HSE06@PBE gives Zr₂SrBa₃O₈ (Amm2) a calculated band-gap energy of 5.06 eV.
PBEsol predicts that Nb4C3 (R-3m) (-1.5% uniaxial strain along [11-20], other dimensions held) has a calculated band-gap energy of 0.00 eV.
GW (G₀W₀@LDA) predicts that ZnO (zinc monoxide) (P6₃/mmc) has a calculated band-gap energy of 2.21 eV. As measured, ZnO (P63mc) has a band gap of 3.3 eV (298 K).
r2SCAN predicts that MnCoPd6 (P4/mmm) has a calculated band-gap energy of 0.00 eV.
RPBE gives TiO2 (Fm-3m) (on the lattice of ZrO2) a calculated band-gap energy of 1.00 eV. As measured, unstrained TiO2 (anatase, I41/amd) has a band gap of 3.2 eV.
HSE06@PBE predicts that Zr₃HfS₈ (P4̄2m) (at 3 GPa) has a calculated band-gap energy of 2.06 eV.
GW (G₀W₀@PBE) predicts that HgPbSeTe (P6₃mc) has a calculated band-gap energy of 0.76 eV.
GW (G₀W₀@PBE) predicts that wurtzite gallium monoarsenide has a calculated band-gap energy of 1.28 eV. Measurements on GaAs (phase not stated) find a band gap of 1.42 eV (crystalline material).
HSE06@PBE gives CdPbSSe (P3m1) (uniaxial [112̄0] strain of +1%) a calculated band-gap energy of 1.05 eV.
HSE06@PBE gives GaAl₃O₆ (R3) a calculated band-gap energy of 6.66 eV. As measured, GaAl3O6 (alloy, R-3c) has a band gap of 7.88 eV (film, XPS energy-loss onset).
PBEsol gives GeSi₃O₈ (P312) (38% unlike-species pairs, P312 ordering) a calculated band-gap energy of 4.40 eV.
HSE06@PBE gives HfZrO₄ (hafnium zirconate) (P4̄m2) (at 6 GPa) a calculated band-gap energy of 6.29 eV.
PBEsol predicts that SnCsClIBr (P4/mmm) (uniaxial [100] strain of +2.4%) has a calculated band-gap energy of 0.17 eV.
LDA gives yavapaiite-type MoBaP₂O₈ (uniaxial [001] strain of -2%) a calculated band-gap energy of 0.00 eV.
LDA predicts that PbSnCO (P3m1) has a calculated band-gap energy of 0.00 eV.
PBE0@PBE predicts that ZrHfBa₂O₆ (P4/mmm) (at 1.5 GPa) has a calculated band-gap energy of 5.91 eV.